Calculated properties

[PBEsol] ordered Si₂Ge₀.₅Sn₀.₅C (Pm, #6), +4.5% equibiaxial strain in (100): calculated electronic band gap = 0.00 eV
[PBEsol] AlAgRuTa (F-43m, #216): calculated electronic band gap = 0.00 eV
[PBEsol] AlGa₂ScO₆ (Cm, #8): calculated electronic band gap = 3.35 eV
[HSE06@PBE] Zn₂CaP₂ (P-3m1, #164): calculated electronic band gap = 1.58 eV
[B3LYP] ordered Mg₀.₅Zn₀.₅Cl₂ (Cmmm, #65): calculated electronic band gap = 5.06 eV
[HSE06] TiSiC₂ (P3m1, #156), P3m1 chemical order, 38% hetero-pairs: calculated electronic band gap = 1.50 eV
[r2SCAN] AlIn₂P₂As (P3m1, #156): calculated electronic band gap = 1.18 eV
[HSE03] ordered In₀.₇₅Ga₀.₂₅Sb₀.₂₅As₀.₇₅ (Pm, #6), -0.75% equibiaxial strain in (001) (remark: doubtful: the step to a band edge, which was taken from another method's bands, may not hold here): calculated electronic band gap = 0.00 eV
[HSE06] α-stannous sulfide (Pnma, #62), uniaxial strain ∥ [001]: -0.5%: calculated electronic band gap = 1.26 eV; vs observed: unstrained SnS (Pnma): band gap = 1.1 eV
[LDA] Co₅SbO₁₂ (C2/m, #12): calculated electronic band gap = 0.00 eV
[PBE] NiTi₂HfSi₄ (Pm, #6), uniaxial strain ∥ [001]: -0.5%: calculated electronic band gap = 0.00 eV
[HSE06@PBE] ZnBeCd₃SeTe₄ (C222, #21): calculated electronic band gap = 1.64 eV
[PW91] YScAl2N4 (Pmm2), Pmm2 order with 46% unlike pairs: calculated electronic band gap = 0.84 eV
[optB88-vdW] silicon(IV) oxide (SiO₂) (I4/mcm, #140): calculated electronic band gap = 4.28 eV; vs observed: SiO2 (amorphous, fused silica): band gap = 9.0 eV (298 K)
[HSE06@PBE] yttrium orthotantalate (YTaO₄) (I-4m2, #119): calculated electronic band gap = 4.33 eV; vs observed: YTaO4 (phase not stated): optical gap = 5.1 eV (absorbance spectrum)
[PBE0@PBE] ordered In₀.₅Ga₀.₅S₀.₅Se₀.₅, freestanding sheet, ε_biax = -1% in plane: calculated electronic band gap = 3.32 eV
[PBEsol] Be₂MgN₂ (P-3m1, #164): calculated electronic band gap = 4.01 eV
[HSE06] Mg2SnTiO6 (P4/mmm): calculated electronic band gap = 2.46 eV
[r²SCAN+rVV10] Ga₂H₃P₃O₉ (P6₃/m, #176): calculated electronic band gap = 6.35 eV
[PBE0+D4] disodium selenide (Na₂Se) (P6₃/mmc, #194), pressure: 0.5 GPa: calculated electronic band gap = 2.63 eV
[PBEsol] Pt₂Li (Fd-3m, #227): calculated electronic band gap = 0.00 eV
[HSE06@PBE] YH₂F (P4/mmm, #123): calculated electronic band gap = 3.76 eV
[HSE06@PBE] PdCs₂F₆ (Fm-3m, #225): calculated electronic band gap = 4.45 eV
[PBEsol] AlPbGeH (P3m1, #156): calculated electronic band gap = 0.00 eV
[PW91] OsMg₂H₆ (Fm-3m, #225), +1% equibiaxial strain in (111): calculated electronic band gap = 3.33 eV
[r2SCAN] cubic perovskite potassium trifluoronickelate (Pm-3m, #221): calculated electronic band gap = 3.20 eV; vs observed: band gap = 6.2 eV (cubic perovskite, approximate value)
[HSE06@PBE] Al₂SrSe₄ (Cccm, #66), at the lattice parameters of SrGa₂Se₄: calculated electronic band gap = 3.90 eV
[HSE06] Pb2ZrRuO6 (Fm-3m): calculated electronic band gap = 0.00 eV
[r2SCAN] WSiC2 (P63mc), +3% uniaxial strain along [11-20], other dimensions held: calculated electronic band gap = 0.00 eV
[PBE+D3(BJ)] 2H-WSSe, sheared by +3.6% between the [0001] and [11-20] axes: calculated electronic band gap = 0.81 eV; vs observed: WSSe (P3m1): optical gap = 1.84 eV (film, 1 layer, photoluminescence band centre)
[HSE06@PBE] SnSi4 (Cm), +0.5% biaxial strain in the (010) plane (remark: doubtful: the k-points may have missed a band edge, or a crossing of bands): calculated electronic band gap = 0.79 eV
[HSE06] rock-salt ZrSe (Fm-3m, #225): calculated electronic band gap = 0.00 eV